Computed values

MgMnPt₂ [P4/mmm, no. 123], molybdenum-on-manganese substitution, 1 in every 8 substituted by r2SCAN meta-GGA (remark: not the ground state; doubtful: it includes the strain energy of another functional's geometry) => substitution energy 2.3 eV
Ge₃Ni₂O₈(100) [C2/m, no. 12], d_slab = 14.1 Å by PBEsol+DMFT => theoretical energy band gap 4.4 eV
cesium nitrite [P3₁21, no. 152] by r2SCAN+rVV10 => theoretical widest band gap in the vicinity of the Fermi level 2.787 eV, theoretical energy gap between occupied and unoccupied states 2.787 eV
La5NO2SeS3 [Cm] by r2SCAN meta-GGA => average distance between S and its 3 nearest neighbours 2.969 Å, average distance between Se and its 3 nearest neighbours 3.012 Å
C₂Ta₂V [R3̄m, no. 166] by r2SCAN meta-GGA => lattice parameter a 3.083 Å, unit-cell edge length c 21.64 Å, crystal density 12.22 g/cm³, mean distance to the closest neighbouring atom 2.141 Å, shortest interatomic distance 2.140 Å [measured: a = 3.045, c = 21.81 Å (powder)]
ordered Fe₂CoSn₀.₅Si₀.₅ [P4̄m2, no. 115] by r2SCAN meta-GGA => DOS near EF (about ±0.4 eV) 0.634 states/eV per atom, spin polarisation of the electronic states near the Fermi level -37.68 %, maximum local spin moment 2.957 μB
Se₄SnZr [Cmc2₁, no. 36], nanosheet, 1-layer by HSE06+D3(BJ) (remark: doubtful: it includes the strain energy of another functional's geometry) => formation energy -0.8 eV per atom
BiIn₂Pd₈ [Cmmm, no. 65], tin-on-indium substitution, 1 in every 6 substituted by r2SCAN meta-GGA => substitution energy 0.0 eV
V5InC2 [Immm] by r2SCAN+D3(BJ) => formation energy -0.4 eV per atom
BiIn₂Ti₅ [I4/mmm, no. 139] by DFT (PBEsol) => compression modulus 114 GPa
CaCo₄La [F4̄3m, no. 216] by DFT (PBEsol) => lattice parameter a 7.105 Å
CaIn2Ir4Ge4 [I-42m] by PET-OMAD-S (machine-learned potential) => elastic stiffness c44 81.02 GPa, νH 0.306, longitudinal acoustic velocity (polycrystalline average) 4.659 km/s, shear sound speed (polycrystalline) 2.463 km/s, Debye temperature derived from elastic moduli 308.3 K
PdRuSi₄ [R3̄m, no. 166] by r2SCAN meta-GGA => DOS near EF (about ±0.4 eV) 0.353 states/eV per atom
AuLa₂Ni₄Sb₃ [P4̄m2, no. 115] by r2SCAN+rVV10 => DOS near EF (about ±0.4 eV) 0.564 states/eV per atom
Ca₂PdPt [P4/mmm, no. 123], zinc-on-palladium substitution, 1 in every 8 substituted by r2SCAN meta-GGA => substitution energy 0.7 eV
SnPbGeBr6 [P312] by GLLB-SC => conduction-band effective mass 0.45 m_e
cadmium germanium nitride(110) [I4̄2d, no. 122], d_slab = 5.2 Å by vdW-DF-C09 => ionization potential 5.4 eV
FLa₄P₃ [Cmmm, no. 65], selenium-on-phosphorus substitution (site 2 of 2), 1 in every 12 substituted by r2SCAN meta-GGA (remark: doubtful: the cells may differ in a second way, such as a distortion that only some of them made, so their differences needn't come from the stated change) => DOS near EF (about ±0.4 eV) 0.434 states/eV per atom
ordered CdS₀.₈Se₀.₂ [I4̄, no. 82] by HSE06 hybrid DFT => formation energy -0.8 eV per atom
FeNbRu₂ [P4/mmm, no. 123] by DFT (PBEsol) => DOS near EF (about ±0.2 eV) 0.762 states/eV per atom, mean carrier speed at the Fermi energy 3.203 10⁵ m/s, spin polarisation of the electronic states near the Fermi level -44.50 %, Hill-averaged shear modulus GH 94.23 GPa, aggregate Young's modulus Y (VRH) 250.4 GPa, elastic stiffness c11 353.5 GPa
AgAuCuSn(100) [P2₁/m, no. 11], d_slab = 10.2 Å by DFT (PBEsol) (remark: doubtful) => DOS near EF (about ±0.2 eV) 0.384 states/eV per atom
Y2Ni3TiGe4 [C222], Ga substituting for Ge (site 1 of 3), 1 in 12 by r2SCAN meta-GGA => lattice parameter a 5.660 Å, lattice parameter b 5.662 Å, unit-cell edge length c 10.37 Å, doped-site bond distance d_avg, averaged over the 4 nearest neighbours 2.400 Å, relative change in volume per atom -0.032 %
Ta7Mo [Cmmm], Hf substituting for Ta (next to 8 Ta), 14.3% Hf by HSE06 hybrid DFT => DOS near EF (about ±0.4 eV) 0.964 states/eV per atom
ordered ZnSe₀.₅Te₀.₅ [I4̄2d, no. 122] by r2SCAN meta-GGA => conduction-band effective mass 0.12 m_e
GeLa₃S₂ [P3̄m1, no. 164] by HSE06 hybrid DFT => DOS near EF (about ±0.2 eV) 0.317 states/eV per atom
Mg2ZnN2 [I4/mmm] by rev-vdW-DF2 => theoretical direct gap Eg,dir 0.569 eV
ordered Cd₀.₂Zn₀.₈S₀.₄Te₀.₆ [R3m, no. 160] by DFT (PBEsol) (remark: without LO-TO splitting) => top zone-centre optical mode 319 cm^-1
r-Al₂Ti, silver-on-aluminum substitution (next to 8 Al and 4 Ti), 1 in every 16 substituted by PET-OMAD-S (machine-learned potential) => substitution energy 0.5 eV
AgAuCs₂Te₂(112̄0) [P6̄m2, no. 187], d_slab = 7.1 Å by HSE12 => EA 2.1 eV
magnesium oxide by LAK => theoretical energy band gap 6.0 eV [measured: band gap = 7.8 eV (direct)]
AsSc₄Te₃(100) [I4/mmm, no. 139], d_slab = 8.5 Å by HSE06 hybrid DFT (remark: doubtful: it includes the strain energy of another functional's geometry) => surface energy σ 0.4 J/m^2
ordered Mg₀.₇₅Zn₀.₂₅HfN₂ [C2, no. 5] by r2SCAN meta-GGA => absorption edge at α = 10 μm⁻¹ 3.957 eV, reflectance at 589 nm 18.31 %, real refractive index (589 nm) 2.496, optical constant k at λ = 589 nm 0.000, real refractive index (193 nm) 2.699, optical constant k at λ = 193 nm 1.740